Simulation summary

Formula	Symmetry	System	experiment	Method	Remark	Result
orthorhombic K2AgVS4	Fddd	geometry optimized at the r²SCAN+rVV10 level	-	evGW0	-	computed band gap Eg 3.1 eV
2H-MoSe2	P63/mmc	-	smallest direct gap = 1.57 eV (300 K, A exciton transition energy, exciton binding not added)	r²SCAN+rVV10	-	computed direct gap Eg^dir 1.49 eV
antifluorite K2S	-	-	volume = 33.65 Å³/atom (diffraction)	B3LYP	-	atomic volume 35 Å^3/atom
Ti2SnC MAX phase	P63/mmc	-	-	vdW-DF3-opt2	-	atomic volume 15 Å^3/atom
chalcopyrite MnGeP2	-	-	-	DFT-r2SCAN	-	energy required to separate the solid into free neutral atoms 3.74 eV per atom
rock-salt RbH	Fm-3m	-	formation enthalpy = -52.3 kJ/mol, or -0.271 eV/atom (powder, tabulated standard enthalpy of formation)	rev-vdW-DF2	-	E_f -0.2 eV per atom
orthorhombic Ba3GeS5	Pnma	-	a = 12.053, b = 9.55, c = 8.598 Å (296 K, diffraction, on the paper's own axes)	DFT-PBE	-	length of lattice vector a 12.153 angstrom; length of lattice vector b 9.608 angstrom; lattice parameter c 8.738 angstrom
rhombohedral TlBiTe2	R-3m	-	-	DFT-r2SCAN	-	computed direct gap Eg^dir 0.65 eV
spinel MnCr2S4	Fd-3m	-	-	LAK	-	longitudinal velocity of sound 6.25 km/s; transverse sound velocity 3.31 km/s; TD 410 K
DyAs	Fm-3m	-	-	revPBE	4f levels left out	computed band gap Eg 0.0 eV
A15 Nb3Sn	Pm-3n	-	C44 = 39.6 GPa (A15, single crystal)	vdW-DF3-opt2	-	c33 230 GPa; c44 28.4 GPa; c66 28.4 GPa
rock-salt LaS	Fm-3m	-	-	optB86b-vdW	without LO-TO splitting	top zone-centre optical mode 265 cm^-1
Ba3MgTa2O9	P-3m1	-	-	DFT-r2SCAN	-	energy required to separate the solid into free neutral atoms 6.58 eV per atom
rock-salt ZrC	Fm-3m	-	volume = 12.98 Å³/atom (298 K, diffraction)	r²SCAN+rVV10	-	atomic volume 13 Å^3/atom
berthierite (FeSb2S4)	-	-	formation enthalpy = -256.2 kJ/mol (298.15 K, critical compilation of equilibrium and calorimetric data)	DFT-PBE	-	E_f -0.2 eV per atom
orthorhombic CaAl2Si2O7(OH)2·H2O	Cmcm	-	a = 5.852, b = 8.797, c = 13.126 Å (296 K, diffraction, on the paper's own axes)	PBE+D3	-	length of lattice vector a 5.843 angstrom; length of lattice vector b 8.846 angstrom; lattice parameter c 13.172 angstrom
Ni3P	I-4	-	-	B3LYP	-	net magnetic moment μ 0.0 μB per atom
holmium orthoferrite (HoFeO3)	-	geometry optimized at the r²SCAN+rVV10 level	size of the birefringence = 0.042 (orthorhombic perovskite, at 633 nm)	DFT-HSE06	on the structure from r²SCAN+rVV10, of the electrons alone, at long wavelengths	real part of the refractive index 2.23; birefringence δ 0.0548
MgFe2O4	Imma	-	MgFe2O4 (spinel, Fd-3m): ordered moment = 3.89 μB (for Fe, Fe3+ on tetrahedral A site, 14 mol% Mg on A sites, neutron diffraction)	HSE06+D3	D3 may have made this false	spin magnetic moment of Fe 3.97 μB
tetragonal ZrSiS	P4/nmm	-	-	DFT-HSE06	-	c33 238 GPa; c44 95.1 GPa; c66 135 GPa
delta-YH2	Fm-3m	-	a = 5.205 Å	rev-vdW-DF2	-	length of lattice vector a 5.198 angstrom
tetragonal NdTe2	P4/nmm	-	-	PBE+D3	-	E_f -1.3 eV per atom
FeB-type TiSi	Pnma	-	a = 6.55, b = 3.64, c = 4.99 Å (published cell of synthetic TiSi, on the paper's own axes)	optB86b-vdW	-	length of lattice vector a 6.508 angstrom; length of lattice vector b 3.636 angstrom; lattice parameter c 4.989 angstrom
perovskite GdMnO3	-	-	-	optB88-vdW	-	spin magnetic moment of Gd 6.77 μB; spin magnetic moment of Mn 3.24 μB
rhombohedral CsGeBr3	R3m	-	-	DFT-r2SCAN	-	energy required to separate the solid into free neutral atoms 2.95 eV per atom
cubic Sc2O3	Ia-3	-	a = 9.81 Å (body-centred cubic)	PBE+D3	-	length of lattice vector a 9.828 angstrom
ZrSe3	P21/m	-	-	r²SCAN0	of the electrons alone, at long wavelengths	real part of the refractive index 2.70; birefringence δ 0.614
orthorhombic Ba4B11O20F	Cmc21	geometry: r2SCAN	-	G₀W₀@PBE	-	computed direct gap Eg^dir 7.78 eV
Nb3Au	Pm-3n	-	Debye temperature = 280 K (A15, calorimetric)	r²SCANh	-	TD 330 K
monoclinic LiN3	C2/m	-	-	r²SCAN+D3	-	atomic volume 10 Å^3/atom
rock-salt SrSe	-	-	volume = 30.23 Å³/atom (diffraction)	vdW-DF3-opt2	-	atomic volume 30 Å^3/atom
orthorhombic TiOBr	Pmmn	-	-	r²SCAN+D4	in its own antiferromagnetic order	net magnetic moment μ 0.0 μB per atom